{"formula": "orthorhombic La2ZrS5", "sg": "Pnma", "case": "structure relaxed at the r²SCAN level", "xc": "r2SCAN0", "calculated minimum direct energy gap [eV]": 2.78}
{"formula": "CuHg(SeO3)2", "sg": "P21/c", "xc": "r2SCANh", "calculated minimum direct energy gap [eV]": 3.19}
{"formula": "monazite-type SrSeO4", "xc": "PBE0", "calculated minimum direct energy gap [eV]": 6.83}
{"formula": "monoclinic Ba2B6O9(OH)4", "sg": "P21", "case": "structure relaxed at the r²SCAN level", "xc": "evGW0", "calculated minimum direct energy gap [eV]": 9.04}
{"formula": "wittichenite (BiCu3S3)", "xc": "GGA-PBE", "calculated minimum direct energy gap [eV]": 0.63, "expt.": "BiCu3S3 (P212121): smallest direct gap 1.18 eV (film, 80 K, optical absorption onset)"}
{"formula": "demicheleite-(Br) (BiSBr)", "sg": "Pnma", "case": "on the r2SCAN+rVV10 structure", "xc": "evGW0", "calculated minimum direct energy gap [eV]": 3.13, "expt.": "BiSBr (Pnma): smallest direct gap 1.97 eV (nanostructure, diffuse reflectance)"}
{"formula": "orthorhombic FeSO4", "sg": "Pnma", "xc": "r2SCANh", "calculated minimum direct energy gap [eV]": 2.83}
{"formula": "triclinic Cs2In2(Te4O10)(TeO3)2", "sg": "P-1", "xc": "HSE06, corrected for spin-orbit coupling", "calculated minimum direct energy gap [eV]": 4.47}
{"formula": "monoclinic InSb2Se4Br", "sg": "C2/m", "xc": "HSE06+D3", "calculated minimum direct energy gap [eV]": 1.64, "expt.": "band gap 1.35 eV (UV-vis diffuse reflectance)"}
{"formula": "tetragonal Tl6SeI4", "sg": "P4/mnc", "case": "using the r2SCAN-rVV10 relaxed structure", "xc": "mTASK", "calculated minimum direct energy gap [eV]": 2.99, "expt.": "band gap 1.86 eV (tetragonal, direct)"}
{"formula": "triclinic WOF4", "sg": "P-1", "xc": "PBE+U", "remark": "it relaxed far from the starting structure", "calculated minimum direct energy gap [eV]": 5.19}
{"formula": "Si", "case": "structure relaxed at the r²SCAN level", "xc": "QSGW with the vertex", "calculated minimum direct energy gap [eV]": 3.36, "expt.": "smallest direct gap 3.4 eV (diamond, approximate)"}
{"formula": "orthorhombic Tl3PS4", "sg": "Pnma", "xc": "HSE06, corrected for spin-orbit coupling", "calculated minimum direct energy gap [eV]": 2.82, "expt.": "band gap 2.2 eV (from P K emission and absorption edges, error 0.3 eV, X-ray emission and absorption)"}
{"formula": "rhombohedral RbTbSe2", "sg": "R-3m", "case": "using the r2SCAN-rVV10 relaxed structure", "xc": "HSE06 hybrid DFT", "remark": "4f levels left out", "calculated minimum direct energy gap [eV]": 3.50}
{"formula": "HgIn2Te4", "sg": "I-42m", "case": "on the r2SCAN+rVV10 structure", "xc": "GLLB-SC", "calculated minimum direct energy gap [eV]": 1.06, "expt.": "band gap 0.9 eV (defect stannite, single crystal, 300 K, direct, E perpendicular to c, electroreflectance)"}
{"formula": "Bi4Ge3O12", "sg": "I-43d", "xc": "r2SCANh", "calculated minimum direct energy gap [eV]": 5.00, "expt.": "band gap 4.1 eV (eulytite, 298 K, approximate value)"}